DFT results

formula & space group & case & theory & result & measured \\
\hline
Be$_{3}$Ti$_{3}$N$_{5}$ & R3m, no. 160 & - & r2SCAN meta-GGA & D$_{calc}$ 4.37 g/cc; E$_{hull}$ (compound itself excluded from the hull) 69 meV atom⁻¹; E$_{coh}$ per atom 6.04 eV per atom; DOS(E$_{F}$) 0.26 per eV per atom & - \\
Li$_{2}$RaZn$_{2}$O$_{4}$ & C2/m, no. 12 & - & TASK & theoretical E$_{g}$^dir − E$_{g}$ (TASK) 0.00 eV & - \\
cubic Ba$_{2}$CaWO$_{6}$ & - & - & r2SCAN+U & theoretical direct gap E$_{g}$^dir 3.42 eV & Ba2CaWO6 (I4/m): optical gap = 3.6 eV (at room temperature, from the onset of optical absorption) \\
MnMoO4 & I41/a & - & PBE+U & D$_{calc}$ 4.93 g/cc & MnMoO4 (C2/m): density = 4.05 g/cm³ \\
RbSnClF$_{2}$ & Cm, no. 8 & - & rev-vdW-DF2 & ΔH$_{f}$ -2.25 eV per atom & - \\
Ti3OS & Pnma & no spin & GGA-PBE & ΔH$_{f}$ -1.61 eV per atom & - \\
beta-HfNBr & - & - & r2SCAN+D4 & D$_{calc}$ 8.12 g/cc; E$_{hull}$ (compound itself excluded from the hull) -153 meV atom⁻¹ & - \\
Ba$_{2}$Ti$_{2}$Ta$_{3}$O$_{9}$ & P4/mmm, no. 123 & element: Ti & PBEsol, harmonic & minimum PBEsol ω$_{opt}$ at Γ (< 0 if imaginary) 73 cm-1; PBEsol wavenumber of the highest mode at q = 0 with no LO-TO correction 667 cm-1; lowest phonon frequency at cell-doubling q-points (PBEsol, negative if imaginary) 42 cm-1; most negative imaginary-mode wavenumber calculated with the PBEsol functional (0 if none) 0 cm-1; maximum phonon frequency (PBEsol) 759 cm-1; mean vibrational frequency calculated with the PBEsol functional 316 cm-1 & - \\
MgMnFeF$_{6}$ & C2/m, no. 12 & element: Mn & r2SCAN+U (U by linear response) & energy gap E$_{g}$ in r2SCAN+U (Hubbard parameter computed with the same functional, without V) 4.48 eV & - \\
YFe$_{6}$Sn$_{4}$Ge$_{2}$ & P6/mmm, no. 191 & - & r2SCAN meta-GGA & D$_{calc}$ 8.09 g/cc; E$_{hull}$ (compound itself excluded from the hull) 47 meV atom⁻¹; E$_{coh}$ per atom 4.22 eV per atom; DOS(E$_{F}$) 0.45 per eV per atom & - \\
BaMg$_{2}$P$_{2}$ & P$\bar{3}$m1, no. 164 & - & GGA-PBE & magnetic moment per atom 0.00 μ_B/atom & - \\
Mn$_{2}$Ga$_{5}$ & P4/mbm, no. 127 & - & r2SCAN meta-GGA & D$_{calc}$ 7.32 g/cc; E$_{hull}$ (compound itself excluded from the hull) 18 meV atom⁻¹; E$_{coh}$ per atom 3.10 eV per atom; DOS(E$_{F}$) 0.35 per eV per atom & - \\
ZrMn$_{2}$C$_{2}$ & P$\bar{3}$m1, no. 164 & - & r2SCAN meta-GGA & atomic volume 10.9 Å³ per atom & - \\
Mn$_{2}$VWO$_{6}$ & P1, no. 1 & - & r2SCAN+U & ΔH$_{f}$ -2.18 eV per atom & - \\
KNbF$_{6}$ & P4$_{2}$/mcm, no. 132 & - & r2SCAN meta-GGA & magnetic moment per atom 0.00 μ_B/atom & - \\
RbTa(BO$_{3}$)$_{2}$ & R$\bar{3}$c, no. 167 & - & r2SCAN meta-GGA & theoretical direct gap E$_{g}$^dir 3.43 eV & - \\
BaRu$_{2}$O$_{5}$F$_{2}$ & C2, no. 5 & - & r2SCAN meta-GGA & largest site-resolved magnetic moment 0.44 μB; magnetization 0.00 T; energy advantage of parallel spin alignment over the best alternative arrangement -6.2 meV per magnetic atom & - \\
YCu3S3 & R-3 & - & r2SCAN+D4 & magnetic moment per atom 0.00 μ_B/atom & - \\
LaCuP & P6$_{3}$/mmc, no. 194 & - & DFT-LDA & magnetic moment per atom 0.00 μ_B/atom & - \\
SrCoNi4 & Cmmm & - & r2SCAN meta-GGA & largest site-resolved magnetic moment 2.02 μB; magnetization 0.53 T; spin polarization ratio at the Fermi energy (absolute value) 65 %; energy advantage of parallel spin alignment over the best alternative arrangement 25 meV per magnetic atom & - \\
ordered Sr$_{1.5}$Ca$_{0.5}$Sn & P4$_{2}$/mcm, no. 132 & - & HSE06 hybrid DFT & theoretical direct gap E$_{g}$^dir 0.86 eV & - \\
Cs$_{2}$Au$_{2}$Bi & C2/c, no. 15 & - & r2SCAN meta-GGA & D$_{calc}$ 7.10 g/cc; E$_{hull}$ (compound itself excluded from the hull) 33 meV atom⁻¹; E$_{coh}$ per atom 2.53 eV per atom & - \\
BaSr3FeO5 & Pmmm & - & r2SCAN+rVV10 & D$_{calc}$ 5.38 g/cc; E$_{hull}$ (compound itself excluded from the hull) 71 meV atom⁻¹; E$_{coh}$ per atom 5.40 eV per atom & - \\
CoSbO4 & P21/c & - & r2SCAN+U & D$_{calc}$ 6.25 g/cc & - \\
WCrB$_{4}$ & P6/mmm, no. 191 & - & r2SCAN meta-GGA & D$_{calc}$ 9.25 g/cc; E$_{coh}$ per atom 6.30 eV per atom; DOS(E$_{F}$) 0.24 per eV per atom & - \\
LiGeN & R$\bar{3}$m, no. 166 & - & r2SCAN+rVV10 & D$_{calc}$ 4.12 g/cc; E$_{coh}$ per atom 3.69 eV per atom & - \\
elpasolite Cs$_{2}$NaLuF$_{6}$ & - & - & HSE06 hybrid DFT & theoretical direct gap E$_{g}$^dir 9.16 eV & - \\
VF$_{2}$ & Pa$\bar{3}$, no. 205 & - & r2SCAN+U & ΔH$_{f}$ -2.98 eV per atom & - \\
Ca$_{2}$YTe$_{3}$ & P6$_{3}$/mcm, no. 193 & - & GGA-PBE & magnetic moment per atom 0.00 μ_B/atom & - \\
ordered Hf$_{0.5}$Zr$_{0.5}$I$_{3}$ & P31m, no. 157 & - & HSE06 with spin-orbit coupling & minimum direct gap minus fundamental gap from HSE06 with spin-orbit coupling 0.19 eV; HSE06 energy gap without minus with spin-orbit interaction 0.01 eV & - \\
CoMnF$_{6}$ & R$\bar{3}$, no. 148 & - & HSE06 hybrid DFT & atomic volume 12.7 Å³ per atom & - \\
LaSb$_{5}$O$_{12}$ & R$\bar{3}$m, no. 166 & - & HSE06 hybrid DFT & theoretical bandgap 4.70 eV & - \\